Crystal & Symmetry & System & experiment & Functional & Result \\
\hline
LiPdGa$_2$ & Fm$\bar{3}$m, no. 225 & at 5 GPa & LiPdGa2 (Fm-3m) at ambient pressure: a = 6.055 Å (diffraction) & DFT (r2SCAN) & lattice constant a 6.017 Å; density 7.710 g/cm³; mean distance to the nearest neighbour 2.605 Å \\
Ga2ScN3 & P63mc & +0.8% uniaxial strain along [11-20] & - & DFT-PBE & lattice constant a 3.317 Å; lattice constant c 15.98 Å; density 4.912 g/cm³; mean distance to the nearest neighbour 1.993 Å; shortest distance from Ga to its first shell of neighbours 1.966 Å; longest distance from Ga to its first shell of neighbours 2.017 Å \\
CoVO4 & Cmmm & - & - & DFT-PBEsol & lattice constant a 6.161 Å; lattice constant b 6.237 Å; lattice constant c 2.805 Å; density 5.358 g/cm³; mean distance to the nearest neighbour 1.860 Å; shortest distance from V to its first shell of neighbours 1.876 Å \\
Hf$_3$Zr$_2$N$_5$ & R$\bar{3}$m, no. 166 & - & - & DFT (LDA) & lattice constant a 3.173 Å; lattice constant c 38.94 Å; density 11.56 g/cm³; mean distance to the nearest neighbour 2.228 Å \\